MoWPt4 (C2/m) by PET-MAD-S 1.6 (machine-learned potential) => modulus of rigidity (Hill average) 136.2 GPa, VRH-averaged elastic modulus E 347.6 GPa, VRH Poisson's ratio 0.276, longitudinal sound velocity v_l (polycrystalline) 4.773 km s⁻¹, S-wave velocity of the polycrystalline material 2.653 km s⁻¹, Debye temperature from elastic constants 355.4 K
ScTiBr6 (R-3, No. 148) by MVS => net spin moment 0.1 μB per atom
Al8C2S7O (Cm, No. 8) by MACE-MPA-0 (machine-learned potential) => atomic volume 19 A^3/atom
MnLi2TeO6 (R3, No. 146), ↑↑↓ spin order by HSE => net spin moment 0.1 μB per atom
AgAlS2 (P3m1), +1% uniaxial strain along [11-20] by r²SCAN => theoretical direct band gap 2.414 eV [observed: unstrained AgAlS2 (chalcopyrite, I-42d): band gap 3.13 eV]
AlBaTe2F (P4/mmm, No. 123), using the BaScTe2F cell parameters by r²SCAN => mean nearest-neighbour distance 2.724 Å, average of the 2 shortest interatomic distances from the Al site 2.107 Å
Heusler Co2FeGe (Fm-3m, No. 225), (110) biaxial strain, ε = -2% by PBEsol+DMFT => theoretical VBM–CBM gap 0.0 eV
ZnP2 (R3m, No. 160), using the HgP2 cell parameters by rSCAN => theoretical VBM–CBM gap 0.4 eV [observed: unstrained ZnP2 (P43212): band gap 2.1 eV (single crystal, indirect gap)]
PdF3 (R-3c, No. 167), (10-10) biaxial strain, ε = +1.2% by GGA-PBEsol => atomic volume 13 A^3/atom [observed: unstrained PdF3 (R-3c): volume 12.78 Å³/atom (diffraction)]
TiLaP2 (R-3m, No. 166) by r²SCAN => atomic volume 21 A^3/atom
Al5Ru (P4/mmm, No. 123) by GGA-PBEsol (remark: doubtful) => density of states N(E) averaged over approximately E_F ± 0.2 eV 0.310 states/eV per atom
ordered ZnS0.5Se0.25Te0.25 (Pm, No. 6), (001) biaxial strain, ε = -0.8% by HSE => atomic volume 23 A^3/atom
cubic ReK2Cl6 by SCAN (remark: not the ground state) => enthalpy of formation -1.6 eV atom⁻¹ [observed: formation enthalpy -1310.4 kJ/mol, or -1.509 eV/atom (298 K)]
Co2Si-type Sr2Ge, using the Sr2Si cell parameters by HSE06@PBE => theoretical direct band gap 0.848 eV
AlIn3NP3 (P3m1, No. 156) by r²SCAN => enthalpy of formation -0.3 eV atom⁻¹
CdCoRhTi (F-43m, No. 216) by GGA-PBEsol => bulk modulus 189 GPa
Pd2Ni2Pt4Li (Imm2, No. 44) by r²SCAN => enthalpy of formation -0.1 eV atom⁻¹
Mo3Te4 (R-3), +1% uniaxial strain along [0001] by HISS => atomic volume 26 A^3/atom [observed: unstrained Mo3Te4 (R-3): volume 24.94 Å³/atom (293 K, diffraction)]
AlTeF (P-1) by optPBE-vdW => bulk modulus 20 GPa
ordered Mg0.5Cd0.5Co (P4/mmm, No. 123) by GGA-PBEsol (remark: not the ground state) => density of states N(E) averaged over approximately E_F ± 0.2 eV 1.523 states/eV per atom, mean carrier speed at the Fermi energy 1.893 10⁵ m/s, near-E_F spin polarization -80.36 %, modulus of rigidity (Hill average) 40.72 GPa, VRH-averaged elastic modulus E 109.3 GPa, elastic stiffness coefficient c11 145.6 GPa
TaGaSrSe5 (C2/c, No. 15) by MACE-MPA-0 (machine-learned potential) => enthalpy of formation -0.9 eV atom⁻¹
NiAgPt2Si4 (Pm, No. 6), (001) biaxial strain, ε = +1.5% by GGA-PBEsol => density of states N(E) averaged over approximately E_F ± 0.2 eV 0.328 states/eV per atom, elastic strain energy 4.002 meV/atom, avg. in-plane stress (+ = tension) 2.939 GPa
Pd3IrY2 (R-3m, No. 166), at p = 12 GPa by BEEF-vdW => density of states N(E) averaged over approximately E_F ± 0.2 eV 0.709 states/eV per atom
WMoPt2 (Cmmm) by r²SCAN => atomic volume 15 A^3/atom
epsilon-In2S3, -0.5% axial strain in the [11-20] direction by AM05 => theoretical direct band gap 0.608 eV [observed: unstrained In2S3 (β, I41/amd): smallest direct gap 2.0 eV (300 K, optical)]
ZrCu2Sn (P63/mmc), -2.4% biaxial strain in the (0001) plane by r²SCAN => density of states N(E) averaged over approximately E_F ± 0.2 eV 0.149 states/eV per atom, elastic strain energy 17.62 meV/atom, avg. in-plane stress (+ = tension) -6.990 GPa
Pt3Nb (Pm-3m, No. 221), using the NbIr3 cell parameters by GGA-PBEsol => density of states N(E) averaged over approximately E_F ± 0.2 eV 1.253 states/eV per atom, mean carrier speed at the Fermi energy 2.722 10⁵ m/s, modulus of rigidity (Hill average) 114.7 GPa, VRH-averaged elastic modulus E 311.1 GPa, elastic stiffness coefficient c11 483.6 GPa, elastic stiffness coefficient c12 298.2 GPa
GeSb4Se7 (P-3m1, No. 164), at p = 8 GPa by r2SCAN+rVV10 => atomic volume 23 A^3/atom
ZnMnLa2As2S2 (P-4m2, No. 115), +1% (100) biaxial strain, out-of-plane dimension fixed by HSE => largest local spin magnetic moment μ_spin 4.253 μ_B
Mn5Si3-type Y5Si3 by r²SCAN => ρ 4.435 g/cm3, mean nearest-neighbour distance 2.945 Å, a 8.452 Å, cell parameter along the c axis 6.400 Å, average of the 11 shortest interatomic distances from the Si site 3.211 Å [observed: density 4.514 g/cm³ (X-ray), a = 8.42 Å]
Xe (Im-3m) by SCAN+rVV10 => structural energy difference ΔE relative to the fcc phase 10.56 meV/atom
VGaO4 (Pnc2, No. 30) by GGA-PBEsol (remark: doubtful) => directionally averaged hole effective mass (harmonic mean) 2.455 mₑ